* Li2MgFe2O5 (space group R-3m, #166): r²SCAN+U (remark: the magnetic order is undecided) largest atomic moment 3.84 μB, magnetisation 0.04 T, size of the spin polarisation at Fermi level 44 %, lead of parallel spins over the best other order -114.1 meV per magnetic atom
* HgNi3O4 (space group P-3m1), start: HSE06: G0W0@HSE06 band gap by G0W0 from HSE06 1.56 eV, least direct gap within one spin by G0W0 from HSE06 1.62 eV, splitting of the conduction edge between the spins by G0W0 from HSE06 0.00 eV, splitting of the valence edge between the spins by G0W0 from HSE06 0.00 eV
* Co8Ni6Pd3Cu11 (space group P4/mmm, #123): r²SCAN density 9.55 g/cm³, energy above competing phases 32 meV/atom, cohesive energy 4.34 eV/atom, states at Fermi level 0.53 per eV per atom
* Na10Cu6MgO12 (space group Cm): r²SCAN+U (remark: the magnetic order is undecided) largest atomic moment 0.63 μB, magnetisation 0.20 T, lead of parallel spins over the best other order 0.4 meV per magnetic atom
* Cu2GeO4 (space group I41/a, #88): r²SCAN+U (remark: not an altermagnet) spin polarisation of a current along its best direction 0.00 %, largest altermagnetic splitting 0.00 eV, mean altermagnetic splitting 0.000 eV
* La2HfO4 (space group Pnma, #62): r²SCAN volume 18.6 Å³ per atom
* ZnMn3Te4 (space group P4/nmm, #129), transition: Néel: r²SCAN+rVV10 fit to orders, Monte Carlo Néel temperature by the fit to orders 367 K
* CuNiF7 (space group P-1, #2): r²SCAN energy above competing phases 52 meV/atom
* Hf3Mn3C (space group Fd-3m), (111) surface: r²SCAN surface energy 2.08 J/m²
* Mg5P2Te2 (space group R-3m): r²SCAN+rVV10 volume 22.2 Å³ per atom
* Li7O2 (space group I4/mmm, #139): r²SCAN density 1.22 g/cm³, energy above competing phases 157 meV/atom, cohesive energy 3.02 eV/atom, states at Fermi level 0.05 per eV per atom
* GaHf3N5 (space group C2/m, #12): r²SCAN density 9.84 g/cm³, cohesive energy 6.63 eV/atom
* Sr3PtN2S2 (space group P-4m2): r²SCAN density 5.43 g/cm³, energy above competing phases 272 meV/atom, cohesive energy 4.59 eV/atom, states at Fermi level 0.27 per eV per atom
* IrN2O7 (space group P1, #1): r²SCAN+rVV10 volume 12.0 Å³ per atom
* zinc-blende silver iodide: DD-RSH-CAM with spin-orbit coupling calculated band gap 3.25 eV [measured: band gap 2.8 eV (zincblende)]
* BaSr5As3 (space group R-3): r²SCAN volume 34.5 Å³ per atom
* NaHgAs (space group P4/nmm, #129): r²SCAN density 6.91 g/cm³, energy above competing phases 100 meV/atom, cohesive energy 1.72 eV/atom, states at Fermi level 0.08 per eV per atom
* CaMn2Co5 (space group P-3m1, #164): r²SCAN density 5.88 g/cm³, energy above competing phases 22 meV/atom, cohesive energy 4.11 eV/atom, states at Fermi level 0.47 per eV per atom
* silver gallium sulfide (AgGaS2) (space group P3m1, #156), (01-11) surface: r²SCAN surface energy 0.26 J/m²
* Cu8NiTa10F60 (space group Im-3m, #229): r²SCAN+U volume 33.4 Å³ per atom
* Al2SiO5 (space group Pmmn): HSE calculated band gap 7.21 eV [measured: Al2SiO5 (Pnma): band gap 9.1 eV (single crystal, XPS valence edge plus core-level electron energy loss onset)]
* MnTa3V8N6 (space group Cm): r²SCAN density 8.99 g/cm³, cohesive energy 6.15 eV/atom, states at Fermi level 0.442 per eV per atom
* molybdenum(III) oxide (Mo2O3) (space group R-3c, #167): r²SCAN+U volume 11.9 Å³ per atom
* Na3Os5Pb2 (space group P-3m1, #164): r²SCAN volume 21.8 Å³ per atom